Ga3AlAsP3 in Pm / PBEsol / E_form: -0.42 eV per atom
NbTa7 in P4/mmm / r2SCAN+rVV10 / mean atomic volume: 17.9 Å3/atom
TaO in R-3m / rev-vdW-DF2 / mean atomic volume: 10.9 Å3/atom [experimental value: TaO (Fm-3m): volume 10.50 Å³/atom (diffraction)]
Sn2HfSiO8 in Cmmm, cell parameters taken from Sn2GeSiO8 / r2SCAN / mean nearest-neighbour distance: 1.858 Å / Hf-site bond length averaged over the 6 nearest neighbours: 2.029 Å
CdHg2S3 in Imm2 / r2SCAN / E_form: -0.42 eV per atom
In2Ti2O7 in C2/m, -3% biaxial strain parallel to (001), zero out-of-plane strain / HSE06 / lowest zone-center optical phonon frequency (negative if imaginary): 82.41 cm-1
half-Heusler LiMgSb in F-43m / PBEsol / bulk modulus: 39 GPa
PbCdSn2Se4 in P2/m, +1.5% strain applied along the [100] axis / PBEsol / calculated VBM–CBM gap: 0.00 eV
TiIrRhPt in Pmmm, +1.5% strain applied along the [100] axis / r2SCAN / unit-cell parameter a: 3.867 Å / b-axis length: 3.844 Å / length of lattice vector c: 3.884 Å / crystal density: 15.48 g/cm3 / mean nearest-neighbour distance: 2.726 Å / d_min(Pt–first shell): 2.726 Å
NbVFe in Imma / HSE06 / average DOS within approximately ±0.2 eV of the Fermi level: 0.485 states/eV per atom
ScPd2Ga in P4/mmm / PET-OMAD-S (machine-learned potential) / E_form: -0.79 eV per atom
LaPd2Au4 in I4/mmm / PBEsol / calculated VBM–CBM gap: 0.00 eV